Compound	Space group	Case	Functional	Remark	Result	expt.
PbGeO$_2$	Cm	at 1 GPa	rev-vdW-DF2	-	harmonic average of the effective mass of holes over crystal directions 2.977 mₑ	-
Au$_2$NiAg	F-43m	-	PET-OMat-S (machine-learned potential)	doubtful: the cell is unstable against strain in DFT	elastic stiffness constant C$_{11}$ 118.8 GPa; elastic stiffness constant C$_{12}$ 139.8 GPa; elastic stiffness constant C$_{44}$ 55.10 GPa	-
Cd$_3$SeTe$_2$	P3m1	-	Stillinger-Weber (force field)	-	elastic stiffness constant C$_{44}$ 20.84 GPa; Poisson's ratio from the Hill-averaged bulk and shear moduli 0.288; aggregate compressional wave velocity V$_P$ 3.613 km s⁻¹; transverse acoustic velocity v$_T$ in polycrystalline form 1.972 km s⁻¹; θ$_D$ from elastic constants 206.7 K	-
LaOI	P4/nmm	-	SevenNet-0 (machine-learned potential)	-	cell volume per atom 28.3 Å3/atom	volume = 26.12 Å³/atom (diffraction)